Within r2SCAN+rVV10, Sb2 Se3 (space group P-3m1, No. 164) is found to have an average volume per atom of 27.7 A^3/atom. Experiment gives Sb2 Se3 (Pnma) a volume of 26.92 Å³/atom (diffraction).